First-principles data

GGA-PBE run on Al₂GaP₂As (space group Imm2, orthorhombic), (010)-oriented surface, film thickness 5.9 Å finished: electron affinity χ = 5.02 eV
GGA-PBEsol run on CdZnO₂, slab model of the (11-20) surface, slab thickness of about 8 Å, indexed in the ordered cell, Cd atoms nearest the surface replaced with Sn finished: electron affinity χ = 4.05 eV
GGA-PBE run on HgCdSe₂, slab model of the (11-20) surface, thickness ≈ 9 Å, S substituted for the outermost Se (remark: doubtful) finished: electron affinity χ = 4.58 eV
DFT-LDA run on anti-CdCl2-type cesium oxide, (11-20)-oriented surface, film thickness 4.1 Å finished: electron affinity χ = 1.53 eV; vs measured: Cs2O (R-3m): electron affinity = 0.6 eV
GGA-PBE run on SnPtS₂Se₂ (space group Pm, monoclinic), atomically thin sheet, thickness 1 layer (remark: doubtful) finished: electron affinity χ = 4.44 eV
DFT-LDA run on boron arsenide (space group Fmm2, orthorhombic), atomically thin sheet, layer count 3 finished: electron affinity χ = 4.50 eV
HSE06@PBE run on ZrSSe (space group P3m1, trigonal), atomically thin sheet, thickness 1 layer finished: electron affinity χ = 4.74 eV
DFT-LDA run on LiP₅ (space group Pna2₁, orthorhombic), (100)-oriented surface, film thickness 5.2 Å finished: electron affinity χ = 4.14 eV
GGA-PBE run on Pb4SnS4Se (space group I4mm), (100) surface, 8.5 Å film finished: electron affinity χ = 3.38 eV
WC run on SnSiO₄ (space group P2₁2₁2, orthorhombic), (010)-oriented surface, film thickness 7.4 Å finished: electron affinity χ = 5.29 eV
HSE06@PBE run on 2H-tungsten disulfide (space group P6₃/mmc, hexagonal), atomically thin sheet, layer count 4 finished: electron affinity χ = 3.72 eV; vs measured: WS2 (R3m): electron affinity = 3.62 eV (film, 1 layer, inverse photoemission with UPS)
GGA-PBEsol run on BaCaZr2O6 (space group Imm2), (100) surface, 11.7 Å film finished: electron affinity χ = 1.70 eV
GGA-PBE run on MgSiN2 (space group P3m1), (11-20) surface, 9.3 Å film finished: electron affinity χ = 3.02 eV
LAK run on InGaAl2N4 (space group Cm), (010) surface, 8.1 Å film finished: electron affinity χ = 3.72 eV
GGA-PBEsol run on aluminum antimonide (space group F-43m, cubic), (110)-oriented surface, film thickness 19.6 Å finished: electron affinity χ = 4.29 eV; vs measured: electron affinity = 3.65 eV (single crystal, (110) face, photoelectric threshold minus gap)
GGA-PBE run on InAlCTe (space group R3m, rhombohedral), (11-20)-oriented surface, film thickness 3.9 Å finished: electron affinity χ = 3.64 eV